Computed values

lithium bismuth niobium oxide (Li2BiNbO6) (R3) by DFT (LDA) -> calculated band gap 1.53 eV
Ba2NF (P-3m1), +3% biaxial strain in the (0001) plane by HSE06@PBE -> calculated band gap 2.31 eV
calcite-type AlBO3 (R-3c), +1.5% biaxial strain in the (0001) plane by vdW-DF-C09 -> calculated band gap 5.68 eV
R8 Sn (R-3) by DFT-PBE -> calculated band gap 0.00 eV [measured: Sn (α): band gap = 0.0 eV (0 K, direct)]
hafnium tin oxide (HfSn3O8) (Pmmm), on the lattice of HfZr3O8 by DFT-PBEsol -> calculated band gap 0.99 eV
ordered Ge0.625Si0.375 (P3m1), +1.6% uniaxial strain along [1-100] by PBE0 -> calculated band gap 1.52 eV
Li5NCl2 (R-3m), at 6 GPa by HSEsol -> calculated band gap 2.90 eV
NaAsF6 (Fm-3m) by PBE0@PBE -> calculated band gap 8.50 eV
Ca3BN2Br3 (R32), +1% biaxial strain in the (0001) plane by DFT-PBEsol -> calculated band gap 3.20 eV
MgZn3O4 (Pmm2), at 10 GPa by DFT-r2SCAN -> calculated band gap 1.83 eV [measured: Mg0.25Zn0.75O (alloy, wurtzite, P63mc): band gap = 3.8 eV (film, 300 K, optical absorption)]
2H-NbS2 (P63/mmc) by r2SCAN+D3(BJ) -> calculated band gap 0.00 eV [measured: band gap = 0 eV (2H, a metal, no gap)]
tin oxide (SnO2) (C2221) by HSE06@PBE -> calculated band gap 3.92 eV [measured: SnO2 (phase not stated): band gap = 3.5 eV (before swift heavy ion irradiation)]